Computed values

CoCuInSb (Pmn21) | r2SCAN meta-GGA | DOS within ~0.2 eV of EF: 0.573 states/eV per atom
Co5Fe3B4 (Amm2) | GGA-PBE | DOS within ~0.4 eV of EF: 0.894 states/eV per atom | spin polarization near the Fermi level: -38.50 % | largest atomic spin magnetic moment: 2.178 μ_B
Ti2ZrBa3S9 (P4mm) | GGA-PBE | DOS within ~0.4 eV of EF: 0.149 states/eV per atom
zincblende SnGe | optB88-vdW | V/N: 31 Å³ per atom
CuAgIn2 (P-6m2) | DFT-LDA | DOS within ~0.2 eV of EF: 0.322 states/eV per atom | Fermi-surface average of vF: 10.07 10⁵ m/s
AlGaN2 (P3m1), biaxial ε∥ = +1.5%, (10-10) plane | HSE06@PBE | calculated direct gap Eg,dir: 3.636 eV
Ba2PbSnO6 (P4/mmm) | r2SCAN meta-GGA | E_f: -2.2 eV per atom
Zr2BiLiO6 (Pmm2) | MACE-MPA-0+D3(BJ) (machine-learned potential) | lowest zone-center optical phonon frequency (negative if imaginary): -107.3 1/cm
TaLaO4 (P-4m2) | r2SCAN meta-GGA | hole conductivity effective mass (directional harmonic mean): 8.359 m_e
CoFe (P-6m2) | GGA-PBEsol | V/N: 10 Å³ per atom [measured: CoFe (Pm-3m): volume = 11.66 Å³/atom (diffraction)]
Hg2CdSeTe2 (P3m1) | GGA-PBE | lowest zone-center optical phonon frequency (negative if imaginary): 19.91 1/cm
PdHf2 (I4/mmm) | PET-MAD-S 1.6 (machine-learned potential) | V/N: 19 Å³ per atom [measured: volume = 19.48 Å³/atom (diffraction)]
WNbTe4 (P-6m2), biaxial ε∥ = -2%, (0001) plane | rev-vdW-DF2 | ε⊥ (normal to the (0001) plane): 1.520 %
B2 MgAu (Pm-3m), +3% biaxial strain in the (111) plane | GGA-PBE | DOS within ~0.2 eV of EF: 0.293 states/eV per atom | Fermi-surface average of vF: 13.22 10⁵ m/s | E_strain: 15.26 meV/atom | average in-plane normal stress (+ tensile, − compressive): 4.370 GPa
BeLiAs (P6_3/mmc) | PBEsol+D3 | conduction-band effective mass: 0.32 m_e
Li3AsO4 (Pmn21), -1.2% uniaxial strain along [001] | PET-OMAD-S (machine-learned potential) | E_strain: 0.476 meV/atom | tension-positive uniaxial stress: -1.208 GPa